LaOBr (R-3m) by DFT-HSE06 → computed electronic band gap 4.9 eV; vs measured: LaOBr (P4/nmm): optical gap 5.35 eV (powder, diffuse reflectance edge)
GaTeCl (Pnnm, no. 58) by r2SCAN+D4 → computed electronic band gap 2.6 eV